{"formula": "orthorhombic ZrGeO4 (zirconium germanate)", "sg": "Cmmm", "xc": "HSEsol", "calculated band gap [eV]": 2.84}
{"formula": "monoclinic ScAlO3 (scandium aluminate)", "sg": "C2/m", "case": "+4.5% biaxial strain in the (001) plane, other dimensions held", "xc": "DFT (PBEsol)", "calculated band gap [eV]": 3.89}
{"formula": "ε-InSe", "sg": "P-6m2", "case": "-0.8% biaxial strain in the (0001) plane", "xc": "GW (G0W0 from PBE)", "calculated band gap [eV]": 1.01, "lab value": "unstrained InSe (P-6m2): band gap = 1.31 eV (4 K, near-band-edge photoluminescence peak)"}
{"formula": "trigonal NbWSSe3", "sg": "P3m1", "case": "+2% biaxial strain in the (0001) plane", "xc": "r²SCAN+rVV10", "calculated band gap [eV]": 0.00}
{"formula": "monoclinic In3AsSb2", "sg": "Cm", "case": "Cm order", "xc": "mBJ", "calculated band gap [eV]": 0.00}
{"formula": "tetragonal Pb4SnSe5", "sg": "I4/mmm", "case": "+1.6% uniaxial strain along [001]", "xc": "HSE06 hybrid DFT", "calculated band gap [eV]": 0.53}
{"formula": "monoclinic Y3Sc2InN6", "sg": "P2/m", "case": "+0.75% uniaxial strain along [100]", "xc": "DFT (PBE)", "calculated band gap [eV]": 0.60}
{"formula": "h-boron nitride", "sg": "P63/mmc", "xc": "PBE0", "calculated band gap [eV]": 5.54, "lab value": "band gap = 6.0 eV (hexagonal)"}
{"formula": "orthorhombic MgGeN2 (magnesium germanium nitride)", "sg": "Pna21", "case": "on the lattice of MgSiN2", "xc": "HSE06@PBE", "calculated band gap [eV]": 4.90, "lab value": "MgGeN2 (Pna21): band gap = 4.28 eV (film, optical transmittance)"}
{"formula": "tetragonal Cs2CdSnBr2Cl4", "sg": "I4/mmm", "xc": "DFT (PBEsol)", "calculated band gap [eV]": 1.33}
{"formula": "rhombohedral SnSi11", "sg": "R3", "case": "+4.5% biaxial strain in the (0001) plane", "xc": "RPBE", "calculated band gap [eV]": 0.23}
{"formula": "rhombohedral Sc2MgO4", "sg": "R3m", "xc": "DFT (PBEsol)", "calculated band gap [eV]": 2.87}
{"formula": "TaNbV2O10", "sg": "P4", "xc": "HSEsol", "calculated band gap [eV]": 3.00}
{"formula": "wurtzite GaSb", "sg": "P63mc", "xc": "HSE06 hybrid DFT", "calculated band gap [eV]": 0.45, "lab value": "GaSb (P63mc): band gap = 0.84 eV (nanostructure, monochromated valence EELS onset)"}
{"formula": "rhombohedral YGaN2", "sg": "R-3m", "xc": "HSE06@PBE", "calculated band gap [eV]": 2.72}
{"formula": "tetragonal HfZrO4 (HZO)", "sg": "P-4m2", "case": "+1.6% biaxial strain in the (001) plane", "xc": "r2SCAN meta-GGA", "calculated band gap [eV]": 4.53}
{"formula": "trigonal Si2CGe", "sg": "P3m1", "case": "+2.4% uniaxial strain along [11-20], other dimensions held", "xc": "GFN1-xTB (tight binding)", "calculated band gap [eV]": 0.00}
{"formula": "monoclinic ScAl3N4", "sg": "Cm", "case": "+2% biaxial strain in the (100) plane, other dimensions held", "xc": "DFT (PBE)", "calculated band gap [eV]": 3.13}
{"formula": "chalcopyrite BeSnAs2", "sg": "I-42d", "xc": "r2SCAN meta-GGA", "calculated band gap [eV]": 0.99}
{"formula": "trigonal Sn3N4 (tin nitride)", "sg": "P31c", "xc": "HSE06@PBE", "calculated band gap [eV]": 1.42, "lab value": "Sn3N4 (γ, spinel, Fd-3m): band gap = 1.55 eV"}
{"formula": "orthorhombic Ag12Sn3Sb", "sg": "Pmm2", "case": "+1.5% uniaxial strain along [100]", "xc": "PW91", "calculated band gap [eV]": 0.00}
{"formula": "cubic TiW", "sg": "Pm-3m", "case": "-0.5% biaxial strain in the (001) plane", "xc": "DFT (PBEsol)", "calculated band gap [eV]": 0.00}
{"formula": "zinc-blende GaP", "sg": "F-43m", "xc": "GW (G0W0 from PBE)", "calculated band gap [eV]": 2.21, "lab value": "band gap = 2.25 eV (zincblende, 300 K)"}
{"formula": "monoclinic In2Al3As5", "sg": "C2", "case": "-1% biaxial strain in the (001) plane", "xc": "DFT (PBEsol)", "calculated band gap [eV]": 0.99}